DFT results

According to DFT (PBE), VIr in Pmma has a V/N of 13.9 Å³ per atom. When VIr (P4/mmm) is measured, the volume is 13.79 Å³/atom (diffraction).